Calculated properties

Formula & Symmetry & Case & Theory & Calculated smallest direct gap [eV] & expt. \\
\hline
WN$_{2}$ & Fd-3m, No. 227 & +1.5% uniaxial strain along [001] & HSE06@PBE & 1.537 & - \\
ZnSnCl6 & R-3 & - & HSE06@PBE & 2.821 & - \\
InGaAlP$_{3}$ & Cm, No. 8 & +1% uniaxial strain along [010] & PBE+D3(BJ) & 1.698 & - \\
wurtzite MgO & - & on the lattice of ZnO & GW (G₀W₀@PBE) & 5.895 & unstrained MgO (Fm-3m): band gap 7.6 eV \\
HfO2 & P42/nmc & - & r²SCAN & 5.335 & HfO2 (phase not stated): smallest direct gap 5.9 eV \\
C & Fd-3m, No. 227 & - & PBE0 & 7.757 & smallest direct gap 7.12 eV (diamond, onset of direct absorption, natural diamond, optical absorption) \\
ordered W$_{0.75}$Mo$_{0.25}$Se$_{2}$ & Pmm2, No. 25 & +1.5% biaxial strain in the (010) plane & PBE0@PBE & 2.292 & - \\
HfTi3O8 & C222 & - & PBEsol & 2.280 & - \\
hexagonal GaS & - & - & LDA (VWN) & 1.326 & smallest direct gap 2.92 eV (modulated reflectance at room temperature) \\
ordered In$_{0.75}$Ga$_{0.25}$Te$_{0.5}$S$_{0.5}$ & P3m1, No. 156 & +1.5% biaxial strain in the (0001) plane, other dimensions held & PBE0@PBE & 1.389 & - \\
HfSiC$_{2}$ & P6$_{3}$mc, No. 186 & on the lattice of TiSiC2 & PBEsol & 0.875 & - \\
willemite-II Si$_{3}$N$_{4}$ & I-43d, No. 220 & - & HSE06@PBE & 5.672 & Si3N4 (c (cubic), Fd-3m): band gap 4.8 eV \\
Ga6TeSe3S2 & - & sheet & BLYP+D3 & 1.589 & - \\
YGaN$_{2}$ & P-4m2, No. 115 & +1.5% uniaxial strain along [001] & HSE06@PBE & 2.784 & - \\
NaMg$_{4}$LaSb$_{4}$ & P2/m, No. 10 & on the lattice of NaMg4LaBi4 & r²SCAN & 0.845 & - \\
Rb$_{2}$SnO$_{2}$ & P2$_{1}$2$_{1}$2$_{1}$, No. 19 & -0.5% biaxial strain in the (001) plane & PBE0@PBE & 3.805 & - \\